Computed values

Formula	Symmetry	System	Theory	Remark	Result	measured
GeSi₂N₄	Pm	Sb at the Ge position (SbGe) (site 1 of 2), 1 out of 4	GGA-PBE	-	total spin moment per cell 0.958 Bohr magnetons; highest spin moment of any atom 0.180 Bohr magnetons	-
CaPbB₄C₄	I422	neutral Pb antisite on the Ca site (PbCa), simulation box of 40 atoms	HSEsol	-	calculated width of the largest electronic gap close to EF 0.680 eV; calculated energy of the lowest unoccupied state relative to the highest occupied state 0.680 eV	-
MoN (molybdenum mononitride)	P6₃/mmc	W at the Mo position (WMo) (site 2 of 2), 1 out of 16	LDA	-	unit-cell parameter a 2.822 Å; c 11.26 Å; average of the 6 shortest interatomic distances from the doping site 2.175 Å; lattice volume change on a per-atom basis 0.120 %	-
Pb₃Sn	-	(0001) film, ~11 Å thick, outermost Pb replaced by Cu	LDA	-	E_vac − EF 4.71 eV	-
CsAlO₂ (cesium aluminate)	Fd-3m	neutral missing O atom (VO), 32-atom host supercell, chemical potentials taken from the elemental phases	GGA-PBEsol	doubtful: it includes the strain energy of another functional's geometry	defect formation energy 6.27 eV	-
Al₈As₇Sb	C2	Zn at the Al position (ZnAl) (site 2 of 4), 1 out of 16	PBEsol+D3(BJ)	-	calculated width of the largest electronic gap close to EF 1.094 eV; calculated energy of the lowest unoccupied state relative to the highest occupied state 0.000 eV	-
alpha-tantalum hemicarbide	-	neutral missing Ta atom (VTa), simulation box of 27 atoms	GGA-PBE	-	average DOS within approximately ±0.4 eV of the Fermi level 0.377 states/eV per atom	-
NbVO5	P1	Hf substituting for Nb, 1 in 4	GGA-PBE	doubtful	total spin moment per cell 0.361 Bohr magnetons; highest spin moment of any atom 0.076 Bohr magnetons	-
orthorhombic germanium selenide	-	-	LDA	-	mean atomic volume 21.3 Å³ per atom	volume = 22.91 Å³/atom (diffraction)
BaSrSi₄	P-3m1	Ni at the Si position (NiSi) (site 1 of 2), 1 out of 16	GGA-PBE	-	ΔE_sub -0.88 eV	-
SrCo₂As₂	I4/mmm	(101) facet, slab thickness = 11.3 Å	AM05	-	surface energy σ 1.11 J m⁻²	-
ZrNbC2	R-3m	neutral Nb-on-Zr antisite, 28-atom cell, from the pure elements	GGA-PBEsol	-	defect formation energy 0.76 eV	-
Hf₂ZrSe₅Te	-	neutral Te antisite on the Se site (TeSe) (site 3 of 5) in a sheet, simulation box of 27 atoms	GGA-PBEsol	doubtful	E_vac − EF 5.00 eV	-
Rb2HfI2Cl4	I4/mmm	-	GGA-PBE	doubtful: the cell and its end members may not have kept one structure	mixing energy relative to Rb₂HfCl₆ and Rb₂HfI₆ in the Fm-3m structure 8.260 meV atom⁻¹	-
IrRhNiAl₃	P4mm	-	GGA-PBE	-	unit-cell parameter a 2.976 Å; c 8.908 Å; calculated density 9.150 g/cc; average nearest-neighbor distance 2.561 Å; average distance d_avg from Ir to the 14 nearest atoms 2.770 Å	-
Ba3Al3SiGe2	R32	-	optB88-vdW	doubtful: it includes the strain energy of another functional's geometry	mixing energy relative to BaAlGe and BaAlSi in the P-6m2 structure -0.120 meV atom⁻¹	-